Simulation summary

With GGA-PBEsol, we obtain for La2CdSnO6 [P21/c] a conduction-band effective mass of 0.62 m₀. With GGA-PBEsol, we obtain for CsTaSe3 [P63mc] an enthalpy of formation of -1.0 eV per atom. With SevenNet-0 (machine-learned potential), we obtain for Pb3GeS4 [P4/mmm] an enthalpy of formation of -0.4 eV per atom. Calculations on BaMoS4 [I41/a] (-2% strain applied along the [001] axis) with TPSS yield a conduction-band effective mass of 1.25 m₀. With GGA-PBE, we obtain for VGa3 [Pm-3n] (at 20 GPa) (remark: not the ground state) a density of states within about 0.2 eV of the Fermi energy of 0.781 states/eV per atom, a spin polarization near the Fermi level of 59.95 % and a highest spin moment of any atom of 0.385 μB. With GGA-PBEsol, we obtain for Ga3AlO6 [Cm] (ε_biax = -2.25% in the (010) plane) a strain energy Es of 12.47 meV/atom and an average in-plane normal stress (+ tensile, − compressive) of -8.413 GPa. Calculations on TaMoS3Te [P3m1] with LDA yield a density of states within about 0.2 eV of the Fermi energy of 0.629 states/eV per atom. With PET-OMAD-S (machine-learned potential), we obtain for HfTa2C3 [Immm] a Hill shear modulus of 162.1 GPa and a Young's modulus E in the Hill approximation of 408.2 GPa. Calculations on B3NP2 [Imm2] (ε_biax = +2% in the (100) plane) with GGA-PBE yield a computed VBM–CBM gap of 0.6 eV. Calculations on In6CS [P-6m2] with MACE-MPA-0 (machine-learned potential) (remark: without LO-TO splitting) yield a highest-frequency Γ mode without LO–TO splitting of 569 cm-1. With LDA, we obtain for Li2TaSbO6 [R-3] a directionally averaged hole effective mass (harmonic mean) of 2.165 m₀. With GLLB-SC, we obtain for WMoS4 [P-6m2] a directionally averaged hole effective mass (harmonic mean) of 0.670 m₀. With revPBE, we obtain for NbFe6Ge6 [P6/mmm] (ISPIN = 1) a volume of 13 Å^3/atom. Experimentally, NbFe6Ge6 (P6/mmm) has a volume of 13.40 Å³/atom (diffraction). Calculations on WMo2 [Fmmm] (-1% strain applied along the [001] axis) with GGA-PBEsol yield a computed VBM–CBM gap of 0.0 eV. With GGA-PBEsol, we obtain for chalcopyrite copper aluminum diselenide a volume of 21 Å^3/atom. In experiments on it, the volume is 21.54 Å³/atom (diffraction). With MACE-MPA-0 (machine-learned potential), we obtain for Hg3SeTe2 [I-4m2] an elastic constant C44 of 20.60 GPa, a Poisson's ratio from the Hill-averaged bulk and shear moduli of 0.333, a vL (polycrystal) of 2.751 km/s, a transverse elastic wave velocity in the polycrystal of 1.375 km/s and a Debye temperature from elastic constants of 140.3 K. With GGA-PBEsol, we obtain for TiIn3O6 [R3] an enthalpy of formation of -2.0 eV per atom. Calculations on GeSi2O6 [C222] (ε_biax = -1.2% in the (001) plane) with CHGNet 0.3.0 (machine-learned potential) yield a volume of 15 Å^3/atom. With GW (G₀W₀@PBEsol), we obtain for aluminum arsenide (AlAs) (at 4 gigapascals) a computed lowest direct band-gap energy E_dir of 3.115 eV. Experimentally, AlAs (F-43m) at ambient pressure has a smallest direct gap of 2.9 eV (300 K). With GGA-PBE, we obtain for SmSbTe [P4/nmm] (ε_biax = +1% in the (110) plane) a cell length a of 4.404 Å, a cell parameter along the c axis of 9.531 Å, a density of 7.181 g/cm^3, a mean nearest-neighbour distance of 3.153 Å, a minimum first-shell distance around Sm of 3.182 Å and a longest Sm bond length in the first coordination shell of 3.500 Å. Calculations on Bi4Ti3O12 [C2/m] (+1.6% biaxial strain in the (001) plane, other dimensions held) with GGA-PBE yield a directionally averaged hole effective mass (harmonic mean) of 1.750 m₀, a strain energy Es of 3.704 meV/atom and an average in-plane normal stress (+ tensile, − compressive) of 3.000 GPa. Calculations on Pb2SSe [R-3m] (+4.5% biaxial strain in (0001), no Poisson relaxation) with GGA-PBE yield a computed VBM–CBM gap of 0.5 eV. When unstrained PbS0.5Se0.5 (alloy, Fm-3m) is measured, the band gap is 0.33 eV (300 K). Calculations on VNb2TaO8 [P2/m] (-1.5% biaxial strain in (100), no Poisson relaxation) with MACE-MPA-0 (machine-learned potential) yield a strain energy Es of 6.111 meV/atom and an average in-plane normal stress (+ tensile, − compressive) of -5.473 GPa. With GGA-PBEsol, we obtain for NaCu3O2 [R-3m] an elastic constant C13 of 61.96 GPa, an elastic constant C33 of 79.89 GPa, an elastic constant C44 of 5.89 GPa, a Poisson's ratio from the Hill-averaged bulk and shear moduli of 0.457, a vL (polycrystal) of 4.204 km/s and a transverse elastic wave velocity in the polycrystal of 1.180 km/s.